DFT results

Q: What does r2SCAN meta-GGA give for Ga substituting for In (12-fold site) in Sc3Rh2In4 [P-6] (1 in 12)?
A: The length of lattice vector a is 7.715 Å, the cell parameter along the c axis is 3.439 Å, the mean dopant–neighbour distance over the 12 closest atoms is 3.015 Å and the change in average atomic volume is -1.161 %.

Q: What does r2SCAN meta-GGA give for YVO₃ [No. 62]?
A: The length of lattice vector a is 5.673 Å, the cell parameter along the b axis is 7.527 Å and the cell parameter along the c axis is 5.256 Å.
When it is measured, a = 5.593 Å (quoted experimental value, on the paper's own axes).

Task: estimate the r2SCAN meta-GGA result for Ta₄InPbC₂ [No. 38].
Answer: length of lattice vector a 14.23 Å, cell parameter along the b axis 3.214 Å, cell parameter along the c axis 5.574 Å, theoretical density 13.94 g cm⁻³, nearest-neighbor distance averaged over all atoms 2.398 Å and average distance between Pb and its 12 nearest neighbours 3.137 Å

Task: estimate the r2SCAN meta-GGA result for a Sr-on-Ba substitution (SrBa) (6-fold site) in Ba₂Ca₂PBiO [No. 107] (1 out of 10).
Answer: length of lattice vector a 4.778 Å, cell parameter along the c axis 17.50 Å, mean dopant–neighbour distance over the 6 closest atoms 3.330 Å and change in average atomic volume -0.629 %

Task: estimate the r2SCAN meta-GGA result for a Bi-on-W substitution (BiW) (site 1 of 3) in Ta₃W₃Mo [No. 8] (1 out of 12).
Answer: length of lattice vector a 4.604 Å, cell parameter along the b axis 3.238 Å, cell parameter along the c axis 16.06 Å, mean dopant–neighbour distance over the 14 closest atoms 3.000 Å and change in average atomic volume 1.721 %

Task: estimate the r2SCAN meta-GGA result for BaAg₂BSe₄ [No. 121].
Answer: length of lattice vector a 6.873 Å and cell parameter along the c axis 7.984 Å

Q: What does r2SCAN meta-GGA give for Rh₂S₃ [No. 60]?
A: The length of lattice vector a is 8.513 Å, the cell parameter along the b axis is 6.005 Å and the cell parameter along the c axis is 6.164 Å.
Experimentally, it has a = 8.462, b = 5.985, c = 6.138 Å (diffraction, on the paper's own axes).

Q: What does r2SCAN meta-GGA give for CaNi2P2O8 [R-3]?
A: The length of lattice vector a is 4.742 Å and the cell parameter along the c axis is 21.22 Å.

Q: What does DFT (PBEsol) give for a Ge-on-Ga substitution (GeGa) (site 2 of 5) in ZnIn₄Ga₅ [No. 1] (1 out of 15)?
A: The length of lattice vector a is 5.693 Å, the cell parameter along the b axis is 6.726 Å, the cell parameter along the c axis is 6.630 Å, the mean dopant–neighbour distance over the 9 closest atoms is 2.920 Å and the change in average atomic volume is 0.085 %.

Q: What does r2SCAN+rVV10 give for Cl substituting for Se (site 1 of 3) in PdGeSe3 [C2/m] (1 in 18)?
A: The length of lattice vector a is 14.71 Å, the cell parameter along the b axis is 3.650 Å, the cell parameter along the c axis is 9.451 Å, the mean dopant–neighbour distance over the 2 closest atoms is 2.413 Å and the change in average atomic volume is -0.111 %.

Task: estimate the r2SCAN meta-GGA result for IrNiSi [No. 216].
Answer: length of lattice vector a 5.443 Å, theoretical density 11.49 g cm⁻³, nearest-neighbor distance averaged over all atoms 2.357 Å and minimum interatomic distance 2.357 Å

Task: estimate the r2SCAN meta-GGA result for Hf₅TaRu₆ [No. 71].
Answer: length of lattice vector a 4.550 Å, cell parameter along the b axis 6.429 Å and cell parameter along the c axis 13.64 Å

Q: What does DFT (PBEsol) give for MnFe3Co [Imm2] (remark: doubtful)?
A: The length of lattice vector a is 2.412 Å, the cell parameter along the b axis is 3.485 Å, the cell parameter along the c axis is 12.10 Å, the theoretical density is 9.191 g cm⁻³, the nearest-neighbor distance averaged over all atoms is 2.409 Å and the minimum interatomic distance is 2.403 Å.

Q: What does HSE06 hybrid DFT give for a Ga-on-In substitution (GaIn) in HgInPSe [No. 160] (dopant: Ga, 7.69%)?
A: The length of lattice vector a is 4.221 Å, the cell parameter along the c axis is 21.05 Å, the mean dopant–neighbour distance over the 4 closest atoms is 2.426 Å and the change in average atomic volume is -0.976 %.

Q: What does r2SCAN meta-GGA give for Ga₂AlSb₃ [No. 9]?
A: The length of lattice vector a is 7.532 Å, the cell parameter along the b axis is 13.05 Å, the cell parameter along the c axis is 7.534 Å and the β (conventional cell) is 109.5 deg.

Task: estimate the r2SCAN meta-GGA result for CdI₃ [No. 5].
Answer: length of lattice vector a 13.12 Å, cell parameter along the b axis 6.917 Å and cell parameter along the c axis 9.401 Å